DFT results

cubic Ni (Fm-3m), spins ferromagnetic
functional: r2SCAN meta-GGA
electronic density of states near the Fermi level (within about 0.4 eV): 1.277 states/eV per atom
spin polarization near the Fermi level: -77.92 %
maximum spin magnetic moment on a single atom: 0.750 μB
expt.: Ni (Fm-3m): ordered moment 0.62 μB (for Ni, neutron scattering)

orthorhombic Ca2InSb (Amm2)
functional: DFT (PBEsol)
mean atomic volume: 29.3 Å³/atom

orthorhombic Cu3AsS4
functional: PET-OMat-S (machine-learned potential)
mean atomic volume: 18.6 Å³/atom
expt.: volume 18.46 Å³/atom (diffraction)

LaBiAl2O6 (R32)
functional: DFT (PBE)
m_h* (harmonic average over directions): 1.859 m_e

cubic Ba2HfZrO6 (Fm-3m)
functional: DFT (PBEsol)
mass density: 7.359 g cm⁻³
average nearest-neighbor distance ⟨d_NN⟩: 2.249 Å
a-axis length: 8.330 Å
mean bond length between the Ba site and its 3 nearest neighbours: 2.945 Å

tetragonal ZrTaSi2 (P4/mmm)
functional: r2SCAN meta-GGA
mean atomic volume: 18.1 Å³/atom

cubic Y3TlZnP4 (P-43m), at 2 GPa
functional: BLYP
mean atomic volume: 30.4 Å³/atom

TaSbO5 (I4mm)
functional: PBEsol+U
effective mass of electrons: 0.84 m_e

AgLiS (Cmcm)
functional: DFT-LDA
E_form: -0.67 eV per atom

rhombohedral TiMo2Ni9 (R3m), +1% uniaxial strain along [0001], other dimensions held
functional: DFT-LDA
electronic density of states near the Fermi level (within about 0.4 eV): 0.864 states/eV per atom

tetragonal MgCd4Se5 (I-4m2), +2% uniaxial strain along [110], other dimensions held
functional: PET-OMAD-S (machine-learned potential)
strain energy: 2.082 meV per atom
uniaxial stress σ (positive in tension): 1.195 GPa

monoclinic Si5GeSb8 (Pm)
functional: PET-OMAD-S (machine-learned potential)
mean atomic volume: 31.3 Å³/atom

chalcopyrite MgSiP2, -1.6% uniaxial strain along [001]
functional: DFT (PBEsol)
remark: doubtful
total (electronic + ionic) dielectric constant: 11.5

trigonal HfMoN2 (P-3m1), P-3m1 order with 25% unlike pairs
functional: DFT-LDA
theoretical bandgap: 0.00 eV

murashkoite (FeP)
functional: DFT-LDA
remark: doubtful
electronic density of states near the Fermi level (within about 0.2 eV): 0.273 states/eV per atom

orthorhombic Ga2AlAs3 (Imm2), -0.8% uniaxial strain along [010]
functional: GFN1-xTB (tight binding)
mean atomic volume: 23.1 Å³/atom